{"formula": "Na2TeF6", "sg": "P-31m, no. 162", "xc": "rSCAN", "theoretical minimum direct energy gap [eV]": 4.557}
{"formula": "ordered Ge0.5Si0.5O2", "sg": "P21/c, no. 14", "xc": "DFT-PBEsol", "theoretical minimum direct energy gap [eV]": 2.990}
{"formula": "CdSiP2 chalcopyrite", "case": "uniaxially strained by +1.5% along [100], zero transverse strain", "xc": "DD-PBE0", "theoretical minimum direct energy gap [eV]": 1.897, "measured": "unstrained CdSiP2 (chalcopyrite, I-42d): smallest direct gap = 2.65 eV (293 K, thermoreflectance)"}
{"formula": "InAgSSe", "sg": "I212121, no. 24", "xc": "GW (G0W0@r2SCAN)", "theoretical minimum direct energy gap [eV]": 1.052}
{"formula": "ordered GaP0.6Sb0.4", "sg": "R3m, no. 160", "xc": "HISS", "theoretical minimum direct energy gap [eV]": 0.590, "mh* (harmonic average over directions) [m_e]": 0.201}
{"formula": "SrC2", "sg": "C2/c, no. 15", "case": "lattice fixed to that of BaC2", "xc": "DFT (r2SCAN)", "theoretical minimum direct energy gap [eV]": 3.359}
{"formula": "GaTlCdSe2Te2", "sg": "C2, no. 5", "case": "lattice fixed to that of CdInGaSe2Te2", "xc": "OFR2", "theoretical minimum direct energy gap [eV]": 0.648}
{"formula": "Mg2CdO3", "sg": "P-3m1", "case": "-1.6% biaxial strain in the (10-10) plane", "xc": "revM11", "theoretical minimum direct energy gap [eV]": 9.843}
{"formula": "Al3CuAs2Se2", "sg": "P-4m2, no. 115", "xc": "N12-SX", "theoretical minimum direct energy gap [eV]": 2.058}
{"formula": "chalcopyrite-type SnZnP2", "case": "[001] axis strained uniaxially by +1.6%", "xc": "hybrid DFT (HSE06)", "theoretical minimum direct energy gap [eV]": 1.597, "total energy per atom referenced to zero strain [meV per atom]": 1.456, "σ (uniaxial, tension positive) [GPa]": 1.299, "measured": "SnZnP2 (chalcopyrite, I-42d): band gap = 1.45 eV (300 K, direct, undoped)"}
{"formula": "InAl2P2As", "sg": "P3m1", "case": "+4.5% biaxial strain in the (10-10) plane", "xc": "TASK", "theoretical minimum direct energy gap [eV]": 1.556}
{"formula": "TiZr2S3Se3", "sg": "P3m1", "xc": "SCAN", "theoretical minimum direct energy gap [eV]": 0.519}
{"formula": "ordered Sn0.25Si0.25Ge0.5", "sg": "R3m, no. 160", "case": "at p = 0.5 GPa", "xc": "hybrid DFT (HSE06)", "remark": "doubtful", "theoretical minimum direct energy gap [eV]": 0.276}
{"formula": "Ga3InPAs3", "sg": "Pmm2, no. 25", "xc": "hybrid DFT (HSE06)", "theoretical minimum direct energy gap [eV]": 1.159}
{"formula": "wolframite-type VInO4", "case": "(001) plane strained biaxially by +1.5%", "xc": "DD-RSH-CAM", "theoretical minimum direct energy gap [eV]": 3.974}
{"formula": "Al4GaAs2P3", "sg": "I-4m2, no. 119", "xc": "PBE0", "theoretical minimum direct energy gap [eV]": 2.846}
{"formula": "TiZr2GeO8", "sg": "C222, no. 21", "xc": "GW (G0W0@r2SCAN)", "theoretical minimum direct energy gap [eV]": 4.862}
{"formula": "AlGaIn3Sb5", "sg": "Cm, no. 8", "xc": "hybrid DFT (HSE06)", "theoretical minimum direct energy gap [eV]": 0.657, "mh* (harmonic average over directions) [m_e]": 0.093}
{"formula": "Pb4Zr3O10", "sg": "I4/mmm", "xc": "HISS", "theoretical minimum direct energy gap [eV]": 3.603, "mh* (harmonic average over directions) [m_e]": 0.600}
{"formula": "MoN2", "sg": "P63/mmc, no. 194", "case": "at p = 15 GPa", "xc": "BLYP", "theoretical minimum direct energy gap [eV]": 1.350}
{"formula": "TlK2CsCl4", "sg": "P2/m, no. 10", "case": "(001) plane strained biaxially by +2.4%", "xc": "OFR2", "theoretical minimum direct energy gap [eV]": 4.193}
{"formula": "Bi2RbTlS4", "sg": "C2, no. 5", "xc": "r2SCAN+rVV10", "theoretical minimum direct energy gap [eV]": 1.305}
{"formula": "Ga4InPAs4", "sg": "R3m, no. 160", "xc": "hybrid DFT (HSE06)", "theoretical minimum direct energy gap [eV]": 0.841, "mh* (harmonic average over directions) [m_e]": 0.171}
{"formula": "Mg2Hg4Se5S", "sg": "Cm", "xc": "ωB97X", "theoretical minimum direct energy gap [eV]": 5.364}
{"formula": "In3Ga3P5As", "sg": "P3m1", "xc": "DFT-PBEsol", "theoretical minimum direct energy gap [eV]": 0.233}
{"formula": "Mg4PbSeTe4", "sg": "I4/mmm, no. 139", "case": "at p = 6 GPa", "xc": "DFT (LDA)", "theoretical minimum direct energy gap [eV]": 0.728}
{"formula": "MgZnO2", "sg": "P4/nmm", "xc": "hybrid DFT (HSE06)", "theoretical minimum direct energy gap [eV]": 4.644, "measured": "MgZnO2 (alloy, P63mc): band gap = 4.5 eV (film)"}
{"formula": "vacancy-ordered double perovskite Cs2HfBr6", "sg": "Fm-3m", "xc": "DFT-PBEsol", "theoretical minimum direct energy gap [eV]": 3.192}
{"formula": "InTl2NaBr4", "sg": "P2/m, no. 10", "xc": "DD-r2SCANH", "theoretical minimum direct energy gap [eV]": 2.829}
{"formula": "Cs3TlF4", "sg": "R3m", "case": "+2% biaxial strain in the (0001) plane", "xc": "hybrid DFT (HSE06)", "theoretical minimum direct energy gap [eV]": 5.810, "total energy per atom referenced to zero strain [meV per atom]": 2.000, "⟨σ∥⟩ (tension positive) [GPa]": 0.576}
{"formula": "ordered MgS0.8Te0.2", "sg": "I-4m2, no. 119", "xc": "DFT-PBEsol", "theoretical minimum direct energy gap [eV]": 1.879}
{"formula": "ordered Mg0.2Zn0.8Te", "sg": "I-4m2, no. 119", "xc": "hybrid DFT (HSE06)", "theoretical minimum direct energy gap [eV]": 2.335}